{"formula": "LuAgSn", "sg": "P6₃mc, hexagonal", "xc": "MACE-MPA-0 (machine-learned potential)", "volume [Å³ per atom]": 23.0}
{"formula": "Cu3SbSe4", "sg": "P-43m", "case": "I substituting for Se, 1 in 16", "xc": "vdW-DF3-opt1", "density of states within about 0.4 eV of the Fermi level [states/eV per atom]": 0.453}
{"formula": "Ga₆N₂As₃Sb", "sg": "Pmm2, orthorhombic", "xc": "TASK", "density of states within about 0.4 eV of the Fermi level [states/eV per atom]": 0.052}
{"formula": "Hf₅Fe₄Ga", "sg": "P4/mmm, tetragonal", "case": "(101) slab, 9.2 Å film", "xc": "HSE06 hybrid DFT", "remark": "doubtful", "work function [eV]": 3.90}
{"formula": "Cs₄N₆BrCl", "sg": "Cmmm, orthorhombic", "xc": "DFT (PBEsol)", "remark": "doubtful", "hole mass (harmonic mean over directions) [m_e]": 2.869}
{"formula": "Sc₂GeSe₄", "sg": "R3m, rhombohedral", "case": "point defect Br_Se (site 1 of 4), 1 in 16", "xc": "PET-OMAD-S (machine-learned potential)", "remark": "doubtful: it includes the strain energy of another functional's geometry", "substitution energy [eV]": -0.43}
{"formula": "Sc₂HfIn", "sg": "P4/mmm, tetragonal", "xc": "r2SCAN meta-GGA", "volume [Å³ per atom]": 22.8}
{"formula": "Sr₈Ca", "sg": "I4/mmm, tetragonal", "case": "(001) slab, 5.9 Å film", "xc": "HISS", "remark": "doubtful", "density of states within about 0.2 eV of the Fermi level [states/eV per atom]": 1.112}
{"formula": "Ag₃Sn", "sg": "P6₃/mmc, hexagonal", "xc": "r2SCAN meta-GGA", "density [g/cm³]": 9.726, "mean distance from Sn to its 12 nearest neighbours [Å]": 3.000, "expt.": "Ag3Sn (Cu3Ti type (oP8), Pmmn): density = 9.93 g/cm³"}
{"formula": "Fe₃Co₂Ni", "sg": "P4mm, tetragonal", "xc": "MEAM (force field)", "remark": "without LO-TO splitting", "top optical phonon [cm⁻¹]": 291}
{"formula": "β-TeO₃", "case": "point defect Se_Te, 1 in 8", "xc": "HSE06 hybrid DFT", "calculated widest gap near the Fermi level [eV]": 2.667, "calculated gap between filled and empty levels [eV]": 2.667, "expt.": "undoped TeO3 (VF3-type rhombohedral (phase I, beta-TeO3), R-3c): band gap = 3.25 eV (powder)"}
{"formula": "NaCrF₆", "sg": "Fm3̄m, cubic", "case": "point defect Ca_Na, 1 in 4", "xc": "r2SCAN meta-GGA", "remark": "doubtful: the run may have ended in a false, metastable or unconverged electronic or spin state", "density of states within about 0.4 eV of the Fermi level [states/eV per atom]": 0.392}
{"formula": "PdGaO₂", "sg": "P6₃/mmc, hexagonal", "case": "neutral point defect Hᵢ, 32-atom cell, from the pure elements", "xc": "r2SCAN meta-GGA", "defect formation energy [eV]": -0.11}
{"formula": "CuTi₂Te₄", "sg": "I4₁/amd, tetragonal", "xc": "r2SCAN meta-GGA", "lattice constant a [Å]": 8.036, "lattice constant c [Å]": 11.36}
{"formula": "stannite Cu2ZnSiTe4", "sg": "I-42m", "case": "B substituting for Si, 1 in 4", "xc": "DFT (PBEsol)", "substitution energy [eV]": 0.99}
{"formula": "Mo₃MnRu₂", "sg": "P4/mmm, tetragonal", "xc": "DFT (PBEsol)", "net moment [μB per atom]": 0.09}